Calculated properties

Crystal	Space group	Case	Method	Remark	Calculated band gap [eV]	observed
chalcopyrite CdGeP₂	I4̄2d, #122	at the r²SCAN equilibrium geometry	G0W0@PBE	-	1.4	band gap = 1.8 eV (chalcopyrite, 298 K)
YCsTe₃O₈	R3̄, #148	-	r²SCAN+D3	-	3.8	-
tetragonal MoSrO₄	-	at the r²SCAN equilibrium geometry	LC-ωPBE	-	10.8	-
zircon VGdO₄	-	-	r²SCAN+D3	-	3.4	-
orthorhombic IrSi	-	-	OFR2	-	0.0	-
triclinic CuWO4	P-1	on the r2SCAN structure	G0W0@HSE06 with spin-orbit coupling	-	4.1	band gap = 2.3 eV
filled skutterudite Os₄CeP₁₂	-	-	HSE06+D3	-	0.2	optical gap = 0.3 eV (filled skutterudite, optical)
TaCl₅	C2/m, #12	-	revTPSS	it relaxed far from the starting structure	3.1	-
inverse spinel Ga₂CoO₄	Imma, #74	r2SCAN+U relaxed structure	HSE06	-	2.6	Ga2CoO4 (spinel, Fd-3m): optical gap = 3.55 eV (single crystal, pseudo-direct, optical absorption)
xenotime YPO₄	-	-	HSE06+D3	-	7.9	optical gap = 8.55 eV (powder, 7 K, exciton peak in VUV luminescence excitation spectrum)
half-Heusler SnNiHf	-	-	vdW-DF3-opt2	-	0.4	band gap = 0.49 eV (roughly, above 200 K, from the activation of conduction, on a single crystal)
Mn₂O₃	Pbca, #61	-	PBEsol	-	0.0	Mn2O3 (ζ, perovskite, P-1): band gap = 0.45 eV (direct)
MnCu₆La₄S₁₀	P1̄, #2	-	LDA	-	0.9	-
rock-salt RbH	Fm-3m	-	PBE0	-	4.6	optical gap = 4.91 eV (at an unstated temperature, by optical transmission)
Mn₂BiO₅	Pbam, #55	-	PBE0	-	3.6	band gap = 1.2 eV (approximate value)
calcite-type VBO₃	-	-	vdW-DF3-opt2	-	0.0	-
K2NiF4-type ZrBa₂S₄	-	structure from r2SCAN with the rVV10 vdW correction	HSE06 with spin-orbit coupling	-	1.4	-
olivine Cd₂GeO₄	-	at the r²SCAN equilibrium geometry	HISS	-	3.8	band gap = 3.15 eV (powder, photoelectrolysis spectra)
SnSr₂S₃F₂	Pnma, #62	at the r²SCAN equilibrium geometry	HSE06	-	3.2	SnSr2S3F2 (orthorhombic): band gap = 3.06 eV
BaV₂O₈Se	Pnma, #62	-	vdW-DF-cx	-	1.9	band gap = 2.13 eV (powder, UV-vis diffuse reflectance)
HgIn2Se4	I-4	on the r2SCAN+rVV10 structure	an optimally tuned hybrid with spin-orbit coupling	-	1.5	band gap = 1.45 eV
cubic InP	F4̄3m, #216	-	AM05	-	0.6	band gap = 1.35 eV (300 K)
Cd12Ge17B8O58	P-4	-	vdW-DF3-opt2	-	1.9	Cd12Ge17B8O58 (phase not stated): band gap = 4.27 eV (powder)
PbB₄O₇	Pmn2₁, #31	-	PBE0	-	6.3	-